DFT results

* TaV5W2 in #139: HSE atomic volume 14.3 A^3/atom
* HfV2PtS8 in C2/m: HSE atomic volume 20.1 A^3/atom
* TiF2 in R3m: LDA atomic volume 10.7 A^3/atom [experiment: TiF2 (Fm-3m): volume 11.42 Å³/atom (diffraction)]
* ZrCoNiSi2 in #119, -2% uniaxial deformation along [001]: OFR2 atomic volume 13.3 A^3/atom
* Cd3In2GaBi3S3 in #8: r²SCAN atomic volume 30.8 A^3/atom
* γ-GaSe in R3m, +1.6% uniaxial strain along [11-20]: BEEF-vdW atomic volume 27.5 A^3/atom [experiment: unstrained GaSe (P63/mmc): volume 24.24 Å³/atom (diffraction)]
* 1T-palladium diselenide in #164, P = 20 GPa: r²SCAN atomic volume 16.8 A^3/atom [experiment: PdSe2 (Pbca) at ambient pressure: volume 21.20 Å³/atom (diffraction)]
* InAl4P4Sb in #160, -3% uniaxial deformation along [11-20]: GAM atomic volume 23.0 A^3/atom
* Sr4SbPBr2 in #119, P = 4 GPa: r2SCAN+SOC atomic volume 30.7 A^3/atom
* gamma-trisilicon tetranitride, +1.6% uniaxial deformation along [001]: r²SCAN atomic volume 8.3 A^3/atom [experiment: unstrained Si3N4 (P63/m): volume 10.39 Å³/atom (200 K, diffraction)]
* AgPt5 in C2/m: GGA-PBEsol atomic volume 15.2 A^3/atom
* NbCo4Al in #216, -1.5% uniaxial deformation along [001]: r²SCAN atomic volume 11.8 A^3/atom
* digallium trisulfide in #44, biaxial ε∥ = +0.5%, (001) plane: LDA atomic volume 20.7 A^3/atom [experiment: unstrained Ga2S3 (Cc): volume 21.34 Å³/atom (294 K, diffraction)]
* CrPdFe3Ni in #160: GGA-PBEsol (remark: doubtful: the cells may be in different spin or electronic states, so their differences needn't come from the stated change) atomic volume 11.9 A^3/atom
* Na3Ba2CaP2Sb in Amm2: GGA-PBEsol atomic volume 27.6 A^3/atom
* Zn2Cd3SSe4 in #44, biaxial ε∥ = +0.75%, (001) plane: Stillinger-Weber (force field) atomic volume 25.3 A^3/atom
* Mg2ZnHg3Se3Te3 in Cm: r²SCAN atomic volume 30.3 A^3/atom
* Nb4B2SnGe in #187: PET-MAD-S 1.6 (machine-learned potential) atomic volume 15.6 A^3/atom
* V2InN in #166: rVV10 atomic volume 13.6 A^3/atom
* SrLaPd2As2 in C2/m: HSE atomic volume 23.0 A^3/atom
* Pd2AlGa in P4/mmm: PET-OMat-S (machine-learned potential) atomic volume 14.8 A^3/atom
* AgNCO in #63: PBEsol+D3(BJ) (remark: doubtful: it relaxed to a cell whose proportions differ from the given one's by over 8%) atomic volume 13.8 A^3/atom
* Li3Hg2In3Te8 in P-4: GGA-PBEsol atomic volume 32.9 A^3/atom
* Sr2Ni2Ru2Si3Ge in #5: HSE atomic volume 17.5 A^3/atom